According to DFT-HSE06, Rb2NaInI4 (P2/m) has a volume per atom of 45.2 Å3/atom.

According to optB88-vdW, Mg2Pd2Ga (Immm) has a volume per atom of 18.1 Å3/atom.

According to rMS-RPBEl, Ni3InN (Pm-3m) has a volume per atom of 11.4 Å3/atom.

At the DFT-PBEsol level, GaAl5P5As (Cm) (at 2 GPa) shows a volume per atom of 20.3 Å3/atom.

According to rVV10, GeBi2SeTe3 (R3m) has a volume per atom of 32.7 Å3/atom.

According to r2SCAN+rVV10, ordered SnS0.5Se0.5Te (P3m1) (+2% (0001) biaxial strain) has a volume per atom of 28.4 Å3/atom.

At the rev-vdW-DF2 level, Ca2AuIn (P4/mmm) shows a volume per atom of 25.9 Å3/atom.

According to DFT-PBEsol, ordered Hf0.5Ti1.5NbN3 (P312) has a volume per atom of 10.4 Å3/atom.

According to DFT-r2SCAN, ordered Zn0.4Cd0.6Te (I-4m2) has a volume per atom of 32.5 Å3/atom.

At the optB88-vdW level, ordered GaP0.6Sb0.4 (R3m) shows a volume per atom of 24.8 Å3/atom.

At the rev-vdW-DF2 level, GaAlO3 (R3m) (at 2 GPa) shows a volume per atom of 9.9 Å3/atom.

According to DFT-PBEsol, MgInGa4S8 (F-43m) (under uniaxial strain of -2% in the [111] direction) has a volume per atom of 19.7 Å3/atom.

At the AM05 level, SnMoGe2 (Pmc2_1) shows a volume per atom of 20.1 Å3/atom.

At the HSEsol level, omega-phase titanium shows a volume per atom of 16.5 Å3/atom. Experimentally, Ti (P63/mmc) has a volume of 17.64 Å³/atom (diffraction).

According to r2SCAN+rVV10, BaNi2Ge2O7 (I4/mmm) (remark: not the ground state) has a volume per atom of 10.6 Å3/atom.

At the DFT-PBEsol level, Al2Ga4As3Sb3 (P3m1) shows a volume per atom of 25.6 Å3/atom.